According to r2SCAN meta-GGA, SnPbGe₄Si₁₀ [Amm2, orthorhombic] has a lattice constant a of 8.003 Å, a lattice constant b of 7.997 Å, a lattice constant c of 11.26 Å, a density of 4.137 g/cm³, a mean distance to the nearest neighbour of 2.399 Å and a shortest distance from Pb to its first shell of neighbours of 2.613 Å.
At the r2SCAN meta-GGA level, YGeTaO6 [P312] shows a lattice constant a of 5.104 Å, a lattice constant c of 4.863 Å, a density of 6.637 g/cm³, a mean distance to the nearest neighbour of 1.958 Å, a shortest distance from O to its first shell of neighbours of 1.904 Å and a longest distance from O to its first shell of neighbours of 1.988 Å.
Measurements on C6H3F3 (C2/c) find a = 7.424, b = 11.59, c = 7.047 Å (single crystal, 233 K, single-crystal X-ray diffraction, on the paper's own axes). According to r2SCAN+D3(BJ), C6H3F3 [C2/c] (at 6 GPa) has a lattice constant a of 7.336 Å, a lattice constant b of 10.40 Å, a lattice constant c of 5.944 Å, a density of 2.169 g/cm³, a mean distance to the nearest neighbour of 1.204 Å and a shortest distance from H to its first shell of neighbours of 1.072 Å.
In the lab, BaSnO3 (cubic, Pm-3m) at ambient pressure shows a density of 7.23 g/cm³ (calculated from lattice constant). According to HSE06 hybrid DFT, BaSnO₃ (barium metastannate) [R3̄, rhombohedral] (at 20 GPa) has a lattice constant a of 5.520 Å, a lattice constant c of 15.60 Å, a density of 7.359 g/cm³, a mean distance to the nearest neighbour of 2.105 Å, a shortest distance from Ba to its first shell of neighbours of 2.487 Å and a longest distance from Ba to its first shell of neighbours of 2.627 Å.
At the r2SCAN meta-GGA level, CuAgAs2O4 [P1] shows a lattice constant a of 4.564 Å, a lattice constant b of 5.030 Å, a lattice constant c of 6.623 Å, a density of 5.006 g/cm³ and a mean distance to the nearest neighbour of 1.848 Å.
According to r2SCAN meta-GGA, Sc₃P₂Bi [P6₃/mmc, hexagonal] has a lattice constant a of 3.829 Å, a lattice constant c of 20.08 Å, a density of 5.285 g/cm³ and a mean distance to the nearest neighbour of 2.698 Å.
At the HSE06+D3 level, Hf2Sn3S2Se8 [P3m1] shows a lattice constant a of 3.754 Å, a lattice constant c of 31.50 Å, a density of 6.087 g/cm³, a mean distance to the nearest neighbour of 2.649 Å, a shortest distance from Sn to its first shell of neighbours of 2.591 Å and a longest distance from Sn to its first shell of neighbours of 2.684 Å.
As measured, RbTiBr3 (P63/mmc) has a = 7.527, c = 6.316 Å (experimental cell quoted from ICSD 154257). At the GGA-PBEsol level, RbTiBr₃ [P6₃/mmc, hexagonal] shows a lattice constant a of 7.562 Å, a lattice constant c of 5.776 Å, a density of 4.331 g/cm³, a mean distance to the nearest neighbour of 2.826 Å, a shortest distance from Rb to its first shell of neighbours of 3.611 Å and a longest distance from Rb to its first shell of neighbours of 3.781 Å.
According to r2SCAN meta-GGA, CaCuO2 [Cmmm] (+1.5% uniaxial strain along [001]) has a lattice constant a of 5.385 Å, a lattice constant b of 11.00 Å, a lattice constant c of 3.196 Å, a density of 4.757 g/cm³, a mean distance to the nearest neighbour of 2.061 Å and a shortest distance from O to its first shell of neighbours of 1.930 Å.
At the r2SCAN+rVV10 level, SnIn2Se4 [R-3m] (R-3m order with 40% unlike pairs) shows a lattice constant a of 4.033 Å, a lattice constant c of 38.74 Å, a density of 6.063 g/cm³ and a mean distance to the nearest neighbour of 2.785 Å.
At the PBE+U level, Eu₆Ag₁₆C [Im3̄m, cubic] shows a lattice constant a of 10.12 Å.
According to HSE06+D3, C₂₀H₁₄N₄ [P1̄, triclinic] (at 3 GPa) has a lattice constant a of 5.421 Å, a lattice constant b of 7.515 Å, a lattice constant c of 8.236 Å, a density of 1.619 g/cm³, a mean distance to the nearest neighbour of 1.155 Å and a shortest distance from C to its first shell of neighbours of 1.074 Å.